At the DFT (PBE) level, gamma-TeO2 in P212121 (+2.4% axial strain in the [100] direction) shows a theoretical minimum vertical band gap of 3.130 eV. In the lab, unstrained TeO2 (alpha-TeO2 (paratellurite), P41212) shows a smallest direct gap of 3.79 eV (powder, diffuse reflectance spectroscopy).

At the HSE06@PBE level, a sheet of InBr shows a theoretical minimum vertical band gap of 2.942 eV.

At the PBE0@PBE level, antifluorite Li2Te in Fm-3m shows a theoretical minimum vertical band gap of 4.563 eV.

At the PBE0@PBE level, ordered KTa0.5Nb0.5O3 in R3m (biaxially strained by +1.5% in the (0001) plane) shows a theoretical minimum vertical band gap of 4.902 eV.

At the r2SCAN+D3(BJ) level, CsZnAs3O6 in R3 shows a theoretical minimum vertical band gap of 3.519 eV.

According to DFT (LDA), ordered SnS1.5Se0.5 in P3m1 has a theoretical minimum vertical band gap of 0.883 eV.

According to DFT (r2SCAN), ordered ZnS0.2Se0.4Te0.4 in Imm2 has a theoretical minimum vertical band gap of 1.551 eV.

At the SCAN level, InLa2ScO6 in R3 shows a theoretical minimum vertical band gap of 4.684 eV.

According to PBE0, Hg3S2Se in P3m1 (at 3 GPa) has a theoretical minimum vertical band gap of 0.506 eV.

According to DFT (PBEsol), GeCN2O in P21 (strained +0.75% in shear between [100] and [010]) has a theoretical minimum vertical band gap of 4.067 eV.

At the r2SCAN+rVV10 level, ordered CdSe0.25Te0.75 in P3m1 (biaxially strained by +2% in the (0001) plane) shows a theoretical minimum vertical band gap of 0.809 eV.

According to DFT (PBEsol), ZrHf2SiO8 in I-4m2 has a theoretical minimum vertical band gap of 4.227 eV.

At the WC level, cubic PbZrO3 in Pm-3m shows a theoretical minimum vertical band gap of 2.334 eV.

At the hybrid DFT (HSE06) level, orthorhombic FeS2 (biaxially strained by -2% in the (001) plane) shows a theoretical minimum vertical band gap of 2.728 eV.

According to DFT (PBEsol), ordered Hg0.5Zn0.5S in Cm has a theoretical minimum vertical band gap of 0.370 eV.

At the rVV10 level, ordered W0.5Mo0.5S0.5Se1.5 in P3m1 shows a theoretical minimum vertical band gap of 0.831 eV.

According to HSEsol, Li6MgCl8 in Fm-3m has a theoretical minimum vertical band gap of 7.688 eV.

According to DFT (PBE), ordered ZnSn0.5Si0.5O3 in R3 has a theoretical minimum vertical band gap of 2.551 eV.

At the GW (G0W0@PBEsol) level, ordered Sc0.25In0.5Ga0.25N in P3m1 (biaxially strained by +2.4% in the (0001) plane) shows a theoretical minimum vertical band gap of 1.299 eV.

At the HSEsol level, ordered In0.25Sc0.5Al0.25N in P-4m2 shows a theoretical minimum vertical band gap of 2.819 eV.

At the PBE0 level, WSSe in P-6m2 (biaxially strained by -3% in the (0001) plane) shows a theoretical minimum vertical band gap of 2.760 eV. As measured, WSSe (alloy, P63/mmc) has an optical gap of 1.77 eV (1 layer, micro-photoluminescence peak).

According to DFT (r2SCAN), ordered MoS1.5Se0.5 in P3m1 (strained +1.2% in shear between [11-20] and [0001]) has a theoretical minimum vertical band gap of 1.438 eV.

According to DFT (PBE), ordered Ge0.25Si0.75O2 in C2/m has a theoretical minimum vertical band gap of 3.548 eV.

According to DFT (PBEsol), SnHfO4 in P-4m2 has a theoretical minimum vertical band gap of 2.030 eV.

At the PBE0@PBE level, AlNO4 in P3121 shows a theoretical minimum vertical band gap of 8.780 eV.

According to HSE06@PBE, ZrGeSi2O8 in C2/m (under 4 GPa pressure) has a theoretical minimum vertical band gap of 5.196 eV.

At the hybrid DFT (HSE06) level, zinc blende CdS in F-43m (under 2 GPa pressure) shows a theoretical minimum vertical band gap of 2.268 eV. In the lab, CdS (sphalerite, F-43m) at ambient pressure shows a band gap of 2.4 eV.

At the hybrid DFT (HSE06) level, YScAlN3 in P3m1 shows a theoretical minimum vertical band gap of 2.240 eV.

At the r2SCAN+rVV10 level, Pb2Lu2O7 in C2/m shows a theoretical minimum vertical band gap of 1.574 eV.

At the DFT (LDA) level, MgBaSe2 in R-3m (under 6 GPa pressure) shows a theoretical minimum vertical band gap of 2.051 eV.

At the PBE+D3(BJ) level, spinel Ga2MgO4 shows a theoretical minimum vertical band gap of 3.066 eV.

At the GW (G0W0@PBE) level, tetragonal BiOCl in P4/nmm (+4.5% uniaxial strain along [110]) shows a theoretical minimum vertical band gap of 3.285 eV. Experiment gives unstrained BiOCl (P4/nmm) a smallest direct gap of 3.5 eV (298 K, optical absorption).